Simulation summary

ordered Cd₀.₈Hg₀.₂S₀.₂Te₀.₈ [R3m] by Stillinger-Weber (force field) => Hill shear modulus 21.03 GPa, aggregate Young's modulus Y (VRH) 54.71 GPa, second-order elastic constant C11 76.08 GPa, second-order elastic constant C12 31.89 GPa, second-order elastic constant C13 29.18 GPa, second-order elastic constant C33 79.78 GPa
FeCo5Zn2 [I4/mmm] by DFT-LDA => N(E) within ~0.2 eV of EF 0.858 states/eV per atom, spin polarization near EF -56.35 %, largest on-site spin moment 2.746 μ_B
In1 La1 Mg1 Sr1 [P4mm] by GGA-PBEsol => Debye temperature (elastic) 196.7 K
Ba6 Ni5 O15 [R32] by PBEsol+SOC => largest on-site spin moment 1.476 μ_B, maximum on-site orbital magnetic moment (absolute value) 0.105 μ_B
ordered Ga₀.₇₅Al₀.₂₅N [R3m], (11-20) facet, 6.3 Å film by optB88-vdW => calculated Eg (direct) 1.940 eV; vs observed: Ga0.75Al0.25N (alloy, P63mc): band gap = 3.95 eV (film, 106 nm, 300 K, spectroscopic ellipsometry)
ordered Rb₀.₅Li₀.₅Br [Immm], neutral vacancy on the Li sublattice, 40-atom cell by v2-sregTM => calculated maximum gap around the Fermi energy 3.884 eV, calculated highest occupied to lowest unoccupied eigenvalue gap 0.578 eV
WMo2S3Te3 [Cm], sheet, 1 layer by HISS (remark: doubtful) => VBM depth below vacuum 6.50 eV
Ag1 Ba1 P1 [P6₃/mmc] by r²SCAN => E_form -0.89 eV/atom
Ca2 N3 Nb1 [C2/c], (110) facet, 10.8 Å film by HSE => calculated Eg 1.76 eV
Ge1 Te4 Ti1, neutral Te-on-Ti antisite in a sheet, 36-atom cell by r²SCAN+D3(BJ) (remark: doubtful) => VBM depth below vacuum 4.70 eV
Ir5 Ta1 [Cmmm], neutral vacancy on the Ir sublattice (site 2 of 3), 36-atom cell by GGA-PBEsol => N(E) within ~0.4 eV of EF 0.723 states/eV per atom
Mg3HfTi2N6 [C2/m], (010) surface, 9.2 Å film by PET-OMAD-S+D3(BJ) (machine-learned potential) => γ_surf 3.18 J/m^2
ordered In₀.₁₂₅Ga₀.₂₅Al₀.₆₂₅N [P-4m2] by HSE => cell parameter a 6.332 angstrom, lattice parameter c 4.464 angstrom
MoCu2Al6 [P-3m1], neutral Cu-on-Mo antisite, 36-atom cell, from the pure elements by GGA-PBEsol => E_f -0.94 eV
I1 Li1 Ni2 O6 [R3], neutral vacancy on the Ni sublattice (site 1 of 2), 40-atom cell, from the pure elements by r²SCAN => E_f 4.13 eV
Ag1 Cd2 Cu3 Ge2 Se4 Te4 [P1] by DFT-LDA (remark: doubtful: it includes the strain energy of another functional's geometry) => E_form -0.08 eV/atom
Cs2RbScF6, (110) film, about 13 Å thick (on the ordered crystal's own axes), with Br for the outermost F by HISS+SOC => CBM depth below vacuum 2.25 eV
trigonal bismuth trifluoride, (0001) facet, 7.2 Å film by r²SCAN => γ_surf 0.41 J/m^2
Ti6ZnBi [P-6m2] by HSE => N(E) within ~0.4 eV of EF 0.690 states/eV per atom
zirconium diboride [P-3m1], Y substituting for Zr, 1 in 18 by GGA-PBEsol => energy of substitution 1.24 eV
NiSi [Pmmn], (100) surface, 8.8 Å film by r²SCAN => mean distance to the closest neighbouring atom 2.295 angstrom, slab thickness between the outermost nuclei 7.264 angstrom, minimum nearest-neighbour distance 2.245 angstrom
ordered HgSe₀.₅Te₀.₅ [Pmn2₁], (110) facet, 12.0 Å film by PET-OMat-S (machine-learned potential) => γ_surf 0.15 J/m^2
vanadium diselenide [P6₃/mmc], sheet, 1 layer by r²SCAN+D3(BJ) => N(E) within ~0.2 eV of EF 0.487 states/eV per atom, spin polarization near EF 84.25 %, largest on-site spin moment 1.314 μ_B
scheelite-type hafnium germanate, (101) facet, 13.2 Å film by HSE => γ_surf 1.63 J/m^2